magnesium zinc oxide MgZn2O3 (P-3m1, No. 164)
functional: DFT (PBEsol)
theoretical direct band gap: 1.834 eV
expt.: MgZn2O3 (alloy, P63mc): band gap 3.99 eV (film, optical transmission)

strontium lead selenide Sr3PbSe4 (P4/mmm, No. 123), under biaxial strain of +1% in the (001) plane, other dimensions fixed
functional: vdW-DF2
theoretical direct band gap: 1.498 eV

B2Cl3I3 (P-6)
functional: DD-PBE0
theoretical direct band gap: 5.759 eV

CdPbBaO2Br2 (Cm, No. 8)
functional: HSE06 hybrid DFT
theoretical direct band gap: 3.786 eV

strontium magnesium arsenide SrMg5As4 (P-3m1, No. 164), at the lattice parameters of SrMg5P4
functional: HSE06 hybrid DFT
theoretical direct band gap: 2.343 eV

PtNi3O6 (R3), +3% biaxial strain in the (0001) plane
functional: MVS
theoretical direct band gap: 0.594 eV

ordered AlP0.5Sb0.5 (Pmn21, No. 31), at the lattice parameters of Ga2PSb
functional: mBJ
theoretical direct band gap: 1.052 eV

pyroxene-type GaBiO3, (010) plane strained biaxially by +0.75%
functional: B1WC
theoretical direct band gap: 3.075 eV

AgBO2 (Cc, No. 9)
functional: evGW0@r2SCAN
theoretical direct band gap: 3.584 eV

AlGa3PAs3 (P3m1, No. 156)
functional: r2SCAN meta-GGA
theoretical direct band gap: 1.285 eV

La2Ca2O2S3 (C2/m, No. 12)
functional: r2SCAN meta-GGA
theoretical direct band gap: 2.738 eV

MgZn7S7Se (P3m1)
functional: GW (G₀W₀@PBE)
theoretical direct band gap: 3.087 eV

GaB3Sb2As2 (Cm, No. 8)
functional: HSE06 hybrid DFT
theoretical direct band gap: 0.682 eV

HfZr2S2Se4 (P3m1, No. 156), at the lattice parameters of Zr2PtS2Se4
functional: TASK
theoretical direct band gap: 1.610 eV

barium strontium gold antimonide BaSrAuSb (F-43m, No. 216)
functional: DFT (PBEsol)
theoretical direct band gap: 0.869 eV

chalcopyrite ZnSnN2 (I-42d), -1% biaxial strain in the (001) plane
functional: M06-SX
theoretical direct band gap: 1.605 eV
energy difference ΔE with respect to the unstrained lattice: 1.882 meV per atom
direction-averaged in-plane stress σip (positive for tension): -1.735 GPa